Computed values

When Ta3Mo3Ga2C4 (P3m1) is calculated with PET-OMat-S (machine-learned potential), the lowest optical-branch frequency at the BZ center (negative for an imaginary mode) is 50.37 cm^-1. When alpha-sodium metaaluminate (+2.4% (0001) biaxial strain, out-of-plane dimension fixed) is calculated with PBE (remark: doubtful), the hole effective mass mh* harmonically averaged over directions is 2.181 mₑ. When monoclinic silver(I) carbonate is calculated with r2SCAN, the calculated direct band gap is 1.530 eV. When ScCu2AlO4 (P-3m1) is calculated with MACE-MPA-0 (machine-learned potential), the lowest optical-branch frequency at the BZ center (negative for an imaginary mode) is 58.91 cm^-1. We ran rev-vdW-DF2 on Sc2Ge2Te5 (P-3m1) and found that its ΔEf is -0.70 eV atom⁻¹. We ran r2SCAN on a two-dimensional crystal of TlGaSSe (remark: doubtful) and found that its CBM depth below vacuum is 4.50 eV. When HfSnO4 (P-4m2) is calculated with PBEsol, the lattice parameter along the a axis is 3.558 Å, the c is 5.299 Å, the theoretical density is 8.939 g/cc and the average nearest-neighbor distance is 2.038 Å. We ran PBEsol on rock-salt SnSe (Fm-3m) (-1% biaxial strain in the (001) plane) and found that its cell volume per atom is 25.7 Å3/atom. Experimentally, unstrained SnSe (Fm-3m) has a volume of 27.27 Å³/atom (diffraction). We ran PBE on ordered In0.8Al0.2P0.6As0.4 (R3m) (remark: doubtful: the gap is so narrow that the bands may be crossed or inverted) and found that its calculated band gap is 0.13 eV. We ran PBE on ThCr2Si2-type LaCo2P2 (I4/mmm) and found that its cell volume per atom is 16.0 Å3/atom. When ordered Hf0.5Zr0.5S1.5Se0.5 (P3m1) is calculated with optB88-vdW, the calculated direct band gap is 1.215 eV. When β-NiZn (Pm-3m) (under uniaxial strain of -2.4% in the [001] direction) is calculated with PBE, the cell volume per atom is 12.0 Å3/atom. As measured, unstrained NiZn (Pm-3m) has a volume of 12.30 Å³/atom (diffraction). When AlB3N2P2 (R3m) (under an applied pressure of 3 GPa) is calculated with PBEsol, the conduction-band effective mass is 0.40 mₑ. We ran LDA on orthorhombic LaScO3 (Pnma) and found that its theoretical density is 6.025 g/cc, its average nearest-neighbor distance is 2.129 Å, its lattice parameter along the a axis is 5.722 Å, its b-axis lattice constant is 7.973 Å, its c is 5.603 Å and its ⟨dNN⟩ (Sc site, 6-fold coordination) is 2.079 Å. Experimentally, LaScO3 (Pnma) has a density of 5.786 g/cm³ (perovskite, from unit-cell volume) and a = 5.794, b = 8.095, c = 5.678 Å (295 K, on the paper's own axes). We ran PBE0@PBE on SnPtS2Se2 (P3m1) and found that its calculated band gap is 1.24 eV. We ran PBEsol on ordered Mg0.25Zn0.75S (P3m1) (under uniaxial strain of -3.6% in the [0001] direction) (remark: without LO-TO splitting) and found that its highest optical phonon frequency at Γ is 395 cm^-1. We ran GLLB-SC on ordered ZnS0.5Te0.5 (R3m) (-1.6% (0001) biaxial strain) and found that its calculated band gap is 0.83 eV. As measured, unstrained ZnS0.5Te0.5 (alloy) has a band gap of 2.36 eV. We ran PBE+D3(BJ) on Ta2PdS6 (C2/m) (-1.5% uniaxial strain along [010]) and found that its mean density of states in a window of roughly ±0.2 eV centred on EF is 0.142 states/eV per atom, its strain energy Es is 2.401 meV/atom and its σ (uniaxial, tension positive) is -2.727 GPa. We ran PBE on NaRb3H4 (Fmm2) and found that its conduction-band effective mass is 0.54 mₑ. When In2GaP3 (I-4m2) (using the In2GaAs3 cell parameters) is calculated with PBE, the calculated band gap is 0.00 eV. We ran MACE-MPA-0 (machine-learned potential) on NbZrTi2O8 (P-4m2) and found that its cell volume per atom is 10.8 Å3/atom. We ran LDA on Rb2Cr2O7 (C2/c) (+1.5% uniaxial strain along [010]) and found that its distance from rubidium to the furthest atom in its first coordination sphere is 3.037 Å and its average Poisson strain is -0.200 %. When GaBNAs (P3m1) (under an applied pressure of 1.5 GPa) is calculated with LDA, the mean density of states in a window of roughly ±0.2 eV centred on EF is 0.197 states/eV per atom. We ran MACE-MPA-0 (machine-learned potential) on CaLu2ZrCu4 (R-3m) (under uniaxial strain of -0.75% in the [0001] direction) and found that its cell volume per atom is 19.7 Å3/atom.